First-principles data

An Ir atom occupying a Sb lattice site (site 1 of 2) in weberite calcium pyroantimonate (1-in-8 replacement) was studied in PBEsol (remark: doubtful: differences from other cells or methods may come from unequal k-meshes, smearings or other settings), where its largest spin moment on one atom equals 0.906 μB. Within PBEsol+U, Fe2P2O7 (C2/m) is found to have a largest spin moment on one atom of 3.801 μB. Within optPBE-vdW, a sheet of PuI3 (Cmcm) (2 layers) is found to have a largest spin moment on one atom of 5.138 μB. Within optPBE-vdW, Cs3MnI5 (I4/mcm) is found to have a largest spin moment on one atom of 4.260 μB. Within r2SCAN, NaLi2CrO4 (I-42m) is found to have a largest spin moment on one atom of 0.839 μB. Within HSE12s, the (10-10) surface of NaTl2CrCl6 (P-3m1) (11.9 Å film) is found to have a largest spin moment on one atom of 2.902 μB. Within LDA, Ba2LaRuO6 (P-1) (remark: not the ground state; doubtful: the moment doesn't fit the electron count, so bands are partly filled on this k-mesh) is found to have a largest spin moment on one atom of 1.849 μB. Measurements on Ba2LaRuO6 (P-1) find an ordered moment of 1.96 μB (powder, for Ru, neutron diffraction). HNiOF (R3m) was studied in LDA+U, where its largest spin moment on one atom equals 1.730 μB.